Within PET-OMat-S (machine-learned potential), Ta3Nb4CN6 (space group P3m1) is found to have an elastic stiffness constant C44 of 180.6 GPa and a Voigt-Reuss-Hill Poisson ratio ν_VRH of 0.236. Within PBEsol, a neutral missing nitrogen atom in Y3GaN (space group Cmcm) (supercell size: 30 atoms) is found to have a DOS near EF (about ±0.4 eV) of 0.786 states/eV per atom. the HgGeSe(100) surface (space group Pmn21) (7.8 Å thick film) was studied in HSE06, where its calculated minimum direct band gap equals 1.009 eV. CaHe2ZrF6 (space group Fm-3m) was studied in r2SCAN (remark: doubtful), where its conduction-band effective mass equals 3.14 m₀. A two-dimensional crystal of CrOCl (space group Pmmn) (2 monolayers) was studied in r2SCAN, where its E_vac − E_CBM equals 4.94 eV. MgAg5 (space group Amm2) was studied in r2SCAN, where its DOS near EF (about ±0.4 eV) equals 0.264 states/eV per atom. Within WC, a two-dimensional crystal of In2Ga2S3Se (remark: doubtful) is found to have an IP of 6.17 eV. Within DD-r²SCANH, fluorine substituting for oxygen (site 2 of 3) in BaO6Cl2 (space group Fdd2) (on 1 of 24 sublattice sites) (remark: doubtful) is found to have a calculated max. energy gap near EF of 5.569 eV. the TiNb2Mo(110) surface (space group Fm-3m) (9.1 Å thick film) was studied in r2SCAN, where its mean nearest-neighbor separation equals 2.690 Å, its vertical distance between the film's topmost and bottommost nuclei equals 6.892 Å and its shortest nearest-neighbor distance equals 2.601 Å. Within r2SCAN, SnSe (space group I4/m) is found to have an atomic volume of 34.2 Å^3/atom. When SnSe (Fm-3m) is measured, the volume is 27.27 Å³/atom (diffraction). YAu2Ga2 (space group I4/mmm) was studied in r²SCAN+SOC, where its E_form equals -0.68 eV atom⁻¹. A neutral Ca vacancy in Ca2Ag3AlSn4 (space group P-4m2) (30-atom cell) was studied in optB88-vdW, where its DOS near EF (about ±0.4 eV) equals 0.291 states/eV per atom. the Ga4AlN2P3(11-20) surface (space group R3m) (3.6 Å thick film) was studied in HSE12s, where its calculated energy band gap equals 3.20 eV. Within r2SCAN, Ga substituting for Ni in NiB (space group Cmcm) (1 in 12) is found to have a DOS near EF (about ±0.4 eV) of 0.362 states/eV per atom. Cl substituting for Te in CoTe (space group P4/nmm) (1 in 16) was studied in HSE12s (remark: doubtful: the cells may be in different spin or electronic states, so their differences needn't come from the stated change), where its DOS near EF (about ±0.4 eV) equals 0.493 states/eV per atom. Within r2SCAN, In substituting for Ga (2-fold site) in ScNiGa4 (space group P21/m) (1 in 16) is found to have a ΔE_sub of 0.54 eV. the Bi2Se3(0001) surface (space group R-3c) (6.5 Å thick film) was studied in PBEsol, where its surface energy equals 0.34 J/m^2. MgNd2Ni2 (space group P4/mbm) was studied in PBEsol, where its atomic volume equals 20.2 Å^3/atom. Sodium substituting for vanadium in zircon-type LuVO4 (space group I41/amd) (on 1 of 6 sublattice sites) was studied in HSE06, where its calculated max. energy gap near EF equals 2.158 eV, its calculated energy separation between the highest filled and lowest empty states equals 2.158 eV, its total magnetization of the cell equals 4 μB and its largest atomic spin magnetic moment equals 0.811 μB. Measurements on undoped LuVO4 (I41/amd) find a band gap of 3.87 eV (luminescence excitation spectra). In substituting for Al in AuAl (space group Cmcm) (1 in 12) was studied in r2SCAN, where its unit-cell parameter a equals 3.236 Å, its b equals 10.40 Å, its cell parameter along the c axis equals 4.091 Å, its ⟨dNN⟩ (dopant site, 13-fold coordination) equals 3.063 Å and its relative variation of the volume per atom equals 2.021 %. Within r2SCAN, bromine substituting for sulfur (site 3 of 5) in MgZn7S5Se3 (space group Cm) (on 1 of 10 sublattice sites) is found to have a ΔE_sub of 2.18 eV. Fe (space group Fm-3m) was studied in optB86b-vdW+SOC (remark: doubtful), where its total magnetic moment per atom equals 0.02 μ_B/atom. Experimentally, Fe (phase not stated) has a saturation moment per atom of 2.2 μB (300 K, bulk value). the BaCuSbSe3(010) surface (space group P21/m) (8.2 Å thick film) was studied in r2SCAN, where its IP equals 4.22 eV. the orthorhombic perovskite LaYO3(001) surface (11.7 Å thick film) was studied in r2SCAN, where its E_vac − E_CBM equals 1.52 eV.